DFT results

Formula & Symmetry & System & lab value & Theory & Remark & Result \\
\hline
ZnMg$_6$S$_7$ & R-3m, #166 & [0001] axis strained uniaxially by -1.5% & - & DFT (PBE) & - & lattice constant a 3.696 Å; lattice constant c 62.13 Å; density 2.953 g/cm³; mean distance to the nearest neighbour 2.593 Å; shortest distance from Mg to its first shell of neighbours 2.600 Å; longest distance from Mg to its first shell of neighbours 2.608 Å \\
In3ScAl2N6 & P31m & - & - & HSEsol & - & calculated band gap 2.24 eV \\
TaNb2P3 & P-6m2 & - & - & PET-OMat-S (machine-learned potential) & - & lowest optical phonon at the zone centre (negative if imaginary) 137.2 cm⁻¹ \\
NbTiBa$_2$O$_6$ & P4/mmm, #123 & - & - & PET-OMat-S (machine-learned potential) & - & volume 13.8 Å³ per atom \\
ordered Cs$_{0.5}$Li$_{0.5}$HO & Pm, #6 & - & - & MACE-MPA-0 (machine-learned potential) & - & lowest optical phonon at the zone centre (negative if imaginary) -358.4 cm⁻¹ \\
rock-salt AlN & - & +2% isotropic strain within the (111) plane & - & MACE-MPA-0 (machine-learned potential) & - & energy relative to the unstrained cell 13.09 meV/atom; mean in-plane stress, positive in tension 11.98 GPa \\
C14 Laves phase Fe$_2$Ti & P6$_3$/mmc, #194 & -1.6% isotropic strain within the (0001) plane & - & r2SCAN meta-GGA & doubtful & net moment 0.99 μB per atom \\
TiLaKO$_4$ & P4/nmm, #129 & -0.8% isotropic strain within the (001) plane & unstrained TiLaKO4 (P4/nmm): volume 14.20 Å³/atom (298 K, diffraction) & DFT (PBEsol) & - & volume 13.9 Å³ per atom \\
Sn4S7Se & P3m1 & - & - & PBE+D3(BJ) & - & hole mass (harmonic mean over directions) 0.538 m_e \\
SnSi4CGe4 & Imm2 & - & - & r2SCAN meta-GGA & - & density of states within about 0.2 eV of the Fermi level 0.083 states/eV per atom \\
W2Se3Te & - & sheet, +3% uniaxial strain in its plane, at right angles to a shortest lattice vector, other dimensions held & - & Stillinger-Weber (force field) & - & energy relative to the unstrained cell 10.37 meV/atom; uniaxial stress, positive in tension 3.348 N/m \\
Ga$_2$NP & P-3m1, #164 & - & - & vdW-DF-cx & - & volume 13.0 Å³ per atom \\